Simulation summary

[HSE06] chalcopyrite ZnSiN2, (110) in-plane biaxial strain of -1% (remark: without LO-TO splitting): top zone-centre optical mode = 917 cm⁻¹
[HSE06] scheelite-type CaMoO4, +1.5% strain applied along the [110] axis: calculated direct band gap = 5.037 eV, E_strain = 0.905 meV per atom, uniaxial stress σ (positive in tension) = 1.444 GPa; vs experimental value: unstrained CaMoO4 (I41/a): band gap = 3.87 eV (powder, optical band gap)
[LDA] Hf2MoPd (Cmmm): calculated band gap = 0.00 eV
[PBEsol+SOC] PdFeOTe (P4/nmm), under 4.5 GPa pressure: calculated band gap = 0.00 eV
[OFR2] Sn2PbSi (I-42d), +1% strain applied along the [110] axis: calculated band gap = 0.00 eV
[rVV10] GaBr (C2/m), constrained to the GaCl lattice (remark: without LO-TO splitting): top zone-centre optical mode = 304 cm⁻¹
[EAM (force field)] Ag5Pd (R32) (remark: without LO-TO splitting): top zone-centre optical mode = 177 cm⁻¹
[PBEsol] Ge6SiO8 (F-43m) (remark: without LO-TO splitting): top zone-centre optical mode = 856 cm⁻¹
[r²SCAN] Zr3Bi2 (R-3m): calculated band gap = 0.00 eV
[r²SCAN] CaCd2As2 (I4/mmm): formation energy per atom = -0.53 eV per atom
[PBEsol+D3] As2Se3 (P-3m1), at 2 GPa: atomic volume = 22.2 Å³ per atom; vs experimental value: As2Se3 (P21/c) at ambient pressure: volume = 25.93 Å³/atom (diffraction)
[HSE06] Na3Ag2AuCl6 (C2/m): electron band mass = 0.56 m₀
[r²SCAN] YPt3P (P4mm), -2% biaxial strain in the (001) plane: density of states within about 0.2 eV of the Fermi energy = 0.370 states/eV per atom, E_strain = 13.53 meV per atom, mean in-plane stress σ∥ (positive = tensile) = -6.514 GPa
[PBEsol] ordered Sc0.5Ga0.5N (Cm), uniaxial strain ∥ [010]: +2%, transverse dimensions constant (remark: without LO-TO splitting): top zone-centre optical mode = 677 cm⁻¹
[rVV10] Ge2Bi2S5 (R3m): formation energy per atom = -0.41 eV per atom
[HSE06] ZrRu2Zn (P4/mmm): atomic volume = 15.1 Å³ per atom
[PBEsol] CdBi2HfO6 (R3): static dielectric constant = 36.3
[PBEsol] B2PAs (P-4m2), (100) in-plane biaxial strain of +0.75%: E_strain = 1.726 meV per atom, mean in-plane stress σ∥ (positive = tensile) = 2.913 GPa
[PBEsol] Li2YScSe4 (P2/m): B0 = 48 GPa
[HSE06] ordered PbSe0.8Te0.2 (I4/mmm): calculated band gap = 0.67 eV
[LDA] SrCl2 (Pnma): formation energy per atom = -2.88 eV per atom; vs experimental value: SrCl2 (Fm-3m): formation enthalpy = -828.4 kJ/mol, or -2.862 eV/atom (298 K)
[HSE06] FeCo2Ga (Fm-3m), +0.75% strain applied along the [111] axis: atomic volume = 12.3 Å³ per atom; vs experimental value: unstrained FeCo2Ga (Fm-3m): volume = 11.80 Å³/atom (diffraction)
[AM05] Ca3N2 (P-3m1), +2.4% biaxial strain in the (10-10) plane, other dimensions held: calculated direct band gap = 1.751 eV; vs experimental value: unstrained Ca3N2 (α, anti-bixbyite, Ia-3): band gap = 1.55 eV
[r2SCAN+D3(BJ)] AlB2N3 (P-4m2), +1% biaxial strain in the (001) plane: calculated direct band gap = 3.810 eV